Calculated properties

crystal & symmetry & case & functional & remark & result & experimental value \\
\hline
L10 PdAu & P4/mmm & - & rVV10 & - & computed band gap 0.00 eV & - \\
fluorite-type SiO$_2$ & - & - & DFT-LDA & - & energy relative to the rutile structure 1098 meV/atom & - \\
villiaumite (NaF) & - & at 3 GPa & GGA-PBEsol & without LO-TO splitting & top optical phonon 280 cm⁻¹ & NaF (Fm-3m) at ambient pressure: highest zone-centre phonon = 250.5 cm⁻¹ \\
α-AlF$_3$ & R$\bar{3}$c & - & GGA-PBEsol & - & volume 11.0 Å³ per atom & volume = 10.92 Å³/atom (diffraction) \\
tetragonal Cu$_2$RhPt & P4mm & - & PET-MAD-S 1.6 (machine-learned potential) & - & volume 13.1 Å³ per atom & - \\
B32 NaIn & - & - & GGA-PBEsol & - & bulk modulus 26 GPa & - \\
HgCdSe2 & R3m & - & PET-OMAD-S (machine-learned potential) & - & elastic constant C44 12.54 GPa; Poisson's ratio (Hill average) 0.369; longitudinal speed of sound in a polycrystal 3.198 km/s; transverse speed of sound in a polycrystal 1.457 km/s; elastic Debye temperature 160.2 K & - \\
purple plague (AuAl$_2$) & Fm$\bar{3}$m & +2% biaxial strain in the (001) plane, other dimensions held & r²SCAN & - & resistivity at 300 K 6.6 μΩ cm & unstrained AuAl2 (Fm-3m): resistivity = 8 μΩ cm \\
zinc-blende AlP & F-43m & - & SCAN & - & volume 20.4 Å³ per atom & - \\
AlB2-type ZrB2 & P6/mmm & +1% biaxial strain in the (10-10) plane & r²SCAN & - & computed band gap 0.00 eV & - \\
cubic YP & Fm$\bar{3}$m & - & GGA-PBEsol & - & Poisson's ratio (Hill average) 0.225; longitudinal speed of sound in a polycrystal 6.198 km/s; transverse speed of sound in a polycrystal 3.693 km/s; elastic Debye temperature 434.4 K & - \\
rock-salt HfC & Fm-3m & +0.5% biaxial strain in the (110) plane & r²SCAN & - & density of states within about 0.2 eV of the Fermi level 0.122 states/eV per atom; Drude plasma energy (mean over directions) 3.671 eV; resistivity times mean free path, ρλ (mean over directions) 28.14 10⁻¹⁶ Ω m²; energy relative to the unstrained cell 1.104 meV/atom; mean in-plane stress, positive in tension 2.795 GPa & - \\